Computed values

1. KNiPO4 (potassium nickel phosphate) [Pna2_1, orthorhombic]: r2SCAN+U G 29 GPa, E-modulus 75 GPa
2. Ti2CuSi2 [C2/m, monoclinic]: r²SCAN G 87 GPa, E-modulus 220 GPa
3. DySbTe3 [R3m]: r2SCAN+rVV10 G 21 GPa, E-modulus 51 GPa
4. TiSn7O16 [Immm, orthorhombic]: r²SCAN G 100 GPa, E-modulus 259 GPa
5. La2SiO2 [I4/mmm, tetragonal]: r2SCAN+rVV10 G 32 GPa, E-modulus 81 GPa
6. MoSn2 [P6_222, hexagonal]: r²SCAN G 76 GPa, E-modulus 191 GPa
7. α-gallium germanium telluride: r2SCAN+D4 G 21 GPa, E-modulus 52 GPa
8. PaVO5 [C2/c]: r2SCAN+rVV10 G 28 GPa, E-modulus 67 GPa
9. ZnInAlSe4 [I-4, tetragonal]: r2SCAN+rVV10 G 23 GPa, E-modulus 58 GPa
10. Mo3Cr2MnB4 [Amm2, orthorhombic]: r²SCAN G 197 GPa, E-modulus 475 GPa
11. brownmillerite-type Sr2In2O5: r²SCAN G 46 GPa, E-modulus 121 GPa
12. sigma-phase Nb2Pt: r²SCAN G 107 GPa, E-modulus 277 GPa
13. Li5InS4 [Pmmn, orthorhombic]: r2SCAN+rVV10 G 21 GPa, E-modulus 52 GPa
14. Ra2Cu3O5 [Cmmm, orthorhombic]: r2SCAN+U G 46 GPa, E-modulus 119 GPa
15. Sr6CdHf(BO3)6 [R-3]: r²SCAN G 42 GPa, E-modulus 108 GPa
16. Y4Fe2InGe4 [C2/m]: r²SCAN G 56 GPa, E-modulus 139 GPa
17. Ti3Al2O [P4_132, cubic]: r²SCAN G 112 GPa, E-modulus 271 GPa
18. Hf4In5Al [P4/m, tetragonal]: r²SCAN G 61 GPa, E-modulus 152 GPa
19. Ba3Cr2MoO9 [P6_3/mmc, hexagonal]: r²SCAN G 86 GPa, E-modulus 215 GPa
20. Hf8Ni4N [Imma]: r²SCAN G 71 GPa, E-modulus 184 GPa
21. SnS2 (tin disulfide) [Fdd2, orthorhombic]: r2SCAN+rVV10 G 9 GPa, E-modulus 24 GPa
22. monoclinic Sr2MnMoO6: r2SCAN+U G 63 GPa, E-modulus 164 GPa
23. Mo2C (dimolybdenum carbide) [P-31m, trigonal]: r²SCAN G 154 GPa, E-modulus 398 GPa [measured: Mo2C (Pbcn): shear modulus 139 GPa (ultrasonic pulse-echo); Mo2C (phase not stated): Young's modulus 544 GPa]
24. LaMgBi2 [P4/nmm]: r2SCAN+rVV10 G 27 GPa, E-modulus 69 GPa
25. B1 lanthanum bismuthide: r²SCAN G 30 GPa, E-modulus 75 GPa
26. CrIr3 [P-6m2]: r²SCAN G 159 GPa, E-modulus 402 GPa
27. GdRhIn2 [Cmcm, orthorhombic]: r²SCAN G 31 GPa, E-modulus 84 GPa
28. Zn2Ni3O8 [C2/m, monoclinic]: r2SCAN+U G 57 GPa, E-modulus 153 GPa
29. kotoite-type manganese orthoborate: r2SCAN+U G 54 GPa, E-modulus 142 GPa
30. La2ZnBi4 [P-4m2, tetragonal]: r²SCAN G 30 GPa, E-modulus 75 GPa
31. Mg3Se2S [Cc, monoclinic]: r2SCAN+rVV10 G 18 GPa, E-modulus 49 GPa
32. PtIrTe3 [R-3m]: r2SCAN+D4 G 27 GPa, E-modulus 71 GPa